compound	space group	theory	V/N [Å^3/atom]	experiment
Na2MnNp2S6	C2/m	DFT (r2SCAN)	24.1	-
Rb2AgCeBr6	P2_1/c	r²SCAN+U	35.4	-
Zr2PdIn	P4/mmm	DFT (r2SCAN)	20.1	-
LaMnIrSi2	I-4m2	DFT (r2SCAN)	17.7	-
LaMg3Ag	Pnma	DFT (r2SCAN)	25.3	-
La4Y3	I4/mmm	DFT (r2SCAN)	36.3	-
ZrH2S	R3m	DFT (r2SCAN)	11.3	-
Y3NiPt2In3	P-62m	DFT (r2SCAN)	21.0	-
Na4Ag3Br8	C2/m	r²SCAN+rVV10	25.1	-
Al2Se3	Cc	r²SCAN+rVV10	24.7	volume = 24.63 Å³/atom (diffraction)
K2N2SO5	Pnma	DFT (r2SCAN)	14.1	volume = 14.21 Å³/atom (293 K, diffraction)
Ni7Pt	Fm-3m	DFT (r2SCAN)	11.3	-
ScPt2Au	P4/mmm	DFT (r2SCAN)	16.3	-
CaRhIrGa2	P4/nmm	DFT (r2SCAN)	18.1	-
Pd6Sn2S	P-62m	DFT (r2SCAN)	16.3	-
Y3CuIn3Ge2	P-62m	DFT (r2SCAN)	22.0	-
NiRh6Cu	C2/m	DFT (r2SCAN)	13.2	-
Ni3MnTe8	C2/m	r²SCAN+rVV10	23.6	-
CrBr2Cl	C2/m	r²SCAN+U+rVV10	25.5	-
Y5Pt	C2/m	DFT (r2SCAN)	29.4	-
CeBr2	R3m	r²SCAN+rVV10	32.8	-
Tl2NiRh3F12	R-3m	r²SCAN+U	15.8	-
Ca5Pt2Sn	I4/mcm	DFT (r2SCAN)	27.6	-
Y5Cu4Ga	P4/mmm	DFT (r2SCAN)	21.2	-
TaV2O6	P1	r²SCAN+U	11.4	-
C10H10Cl2N2O2	P21	r²SCAN+rVV10	10.6	-
Sc2OCl3	C2/m	r²SCAN+rVV10	19.4	-
Ti4BBi	P2_1/m	DFT (r2SCAN)	16.4	-
RbNa2Si17	Fd-3m	DFT (r2SCAN)	20.0	volume = 20.02 Å³/atom (diffraction)
CuWO4	P-1	r²SCAN+U	12.2	volume = 11.02 Å³/atom (diffraction)
RbCdBr3	Pnma	r²SCAN+rVV10	30.7	-
Sr3AlV2O9	P-3m1	r²SCAN+U	11.1	-